## orthorhombic YAuSe2 (Pnnm)
r2SCAN+rVV10 results
ρ: 7.34 g cm⁻³
formation energy ΔE_cp relative to the most competing phases: 70 meV per atom
cohesive energy: 4.72 eV/atom

## orthorhombic Li2Mg8Sn5 (Imm2)
DFT-PBE results
ρ: 3.42 g cm⁻³
formation energy ΔE_cp relative to the most competing phases: 32 meV per atom
cohesive energy: 2.27 eV/atom
Fermi-level density of states: 0.37 per eV per atom

## WNi2Ir (I-4m2)
DFT-PBE results
magnetic moment per atom: 0.0 μB per atom

## orthorhombic Ba5Sb4 (Cmce)
r2SCAN+rVV10 results
ρ: 5.32 g cm⁻³
formation energy ΔE_cp relative to the most competing phases: -38 meV per atom
cohesive energy: 3.79 eV/atom
experimental value: Ba5Sb4 (Gd5Si4 type, Pnma): density = 5.37 g/cm³ (X-ray density, X-ray diffraction)

## NiFeIO6 (P42nm)
r2SCAN+U results
maximum spin polarization of the current over all directions: 0.0 %
max. AM spin splitting: 0.00 eV
average altermagnetic (AM) splitting of opposite-spin bands: 0.000 eV
energy of the lowest non-altermagnetic order relative to the lowest altermagnetic order: -10.0 meV per magnetic atom

## YCo2B6 (Pmma)
DFT-PBE results
ρ: 5.59 g cm⁻³
formation energy ΔE_cp relative to the most competing phases: 71 meV per atom
cohesive energy: 6.19 eV/atom
Fermi-level density of states: 0.48 per eV per atom

## CoMnS2 (Pmc21), transition: Curie
r2SCAN linear response results
paramagnetic Curie temperature θ_p from linear-response theory: -1065 K

## tetragonal BaIrSbF (P4/mmm)
DFT-r2SCAN results
G: 36 GPa
modulus of elasticity: 93 GPa

## tetragonal GeS2 (P4_2/nmc), start: r²SCAN
GW (G0W0 from r2SCAN) results
calculated E_gap: 2.7 eV
experimental value: GeS2 (amorphous): optical gap = 3.07 eV (298 K, Tauc gap)

## hexagonal Cs2Ti(TeO3)3 (P6_3/m)
DFT-r2SCAN results
average volume per atom: 21 Å^3/atom

## tetragonal Cs5SeI3 (P4/mmm)
r2SCAN+rVV10 results
first-step mass loss due to I release: 33.9 %

## ThRuC6 (P6/mmm)
r2SCAN+rVV10 results
E_form: -0.1 eV/atom

## rhombohedral LiLaTi2O6 (R3)
DFT-r2SCAN results
ρ: 4.92 g cm⁻³
formation energy ΔE_cp relative to the most competing phases: 59 meV per atom
cohesive energy: 6.50 eV/atom

## hexagonal KBaZn2P2 (P6_3/mmc), NSP calculation
DFT-r2SCAN results
ρ: 4.19 g cm⁻³
cohesive energy: 2.80 eV/atom
Fermi-level density of states: 0.33 per eV per atom

## L12 ScRh3
DFT-r2SCAN results
ρ: 9.93 g cm⁻³
cohesive energy: 5.73 eV/atom
Fermi-level density of states: 0.87 per eV per atom

## trigonal BeC4O (P3m1)
DFT-PBE results
average volume per atom: 6 Å^3/atom

## hexagonal DyIr2Sb (P6_3/mmc)
DFT-PBE results
E_form: -0.5 eV/atom

## cubic Lu10Mn12CuC18 (I-43m)
DFT-r2SCAN results
remark: the magnetic order is undecided
magnetic moment per atom: 0.0 μB per atom

## trigonal CeGaI (P-3m1)
r2SCAN+rVV10 results
E_form: -1.2 eV/atom

## CsLiF2 (C2/c)
DFT-r2SCAN results
average volume per atom: 18 Å^3/atom
experimental value: volume = 17.88 Å³/atom (diffraction)

## MnO (Pmn21)
PBE+U results
E_form: -2.0 eV/atom
experimental value: MnO (manganosite, Fm-3m): formation enthalpy = -92 kcal/mol (298 K)

## tetragonal TiGeSb (P4/nmm)
DFT-PBE results
G: 78 GPa
modulus of elasticity: 185 GPa

## BaAg2S2 (P-3m1)
HSEsol results
calculated min. direct gap: 1.90 eV
ρ: 5.98 g cm⁻³

## monoclinic Li2MgSiO4 (Pc)
DFT-r2SCAN results
ρ: 2.64 g cm⁻³
formation energy ΔE_cp relative to the most competing phases: -24 meV per atom
cohesive energy: 5.43 eV/atom

## rhombohedral ScZrN2 (R-3m)
derived from r2SCAN and from the RPA on formation and cohesion (on PBE's orbitals) results
shift in formation energy E_f due to the RPA correction: 0.13 eV/atom

## orthorhombic ZnS (Pmn2_1)
HSE06 with spin-orbit coupling results
E_g,dir − E_g (HSE06+SOC): 0.00 eV
E_g(HSE06) − E_g(HSE06+SOC): 0.02 eV

## monoclinic Pb3HgBr6 (P2_1/m)
DFT-r2SCAN results
E_form: -0.9 eV/atom

## triclinic Rb4O15 (P1), share: 45
HSE06 with 45% exact exchange results
HSE06 gap at a Fock exchange fraction of 45%: 1.71 eV

## K2Co2O5 (C2/m)
r2SCAN+rVV10 results
ρ: 3.20 g cm⁻³
formation energy ΔE_cp relative to the most competing phases: 98 meV per atom
cohesive energy: 4.26 eV/atom

## 1T'-TaTe2
DFT-r2SCAN results
ρ: 8.47 g cm⁻³
formation energy ΔE_cp relative to the most competing phases: 8 meV per atom
cohesive energy: 4.58 eV/atom
Fermi-level density of states: 0.421 per eV per atom
experimental value: density = 9.4 g/cm³

## CaNiBi (Pnma), no spin
DFT-r2SCAN results
ρ: 7.73 g cm⁻³
cohesive energy: 3.51 eV/atom
Fermi-level density of states: 0.57 per eV per atom

## orthorhombic CoPd4P (Cmcm)
DFT-r2SCAN results
magnetic moment per atom: 0.4 μB per atom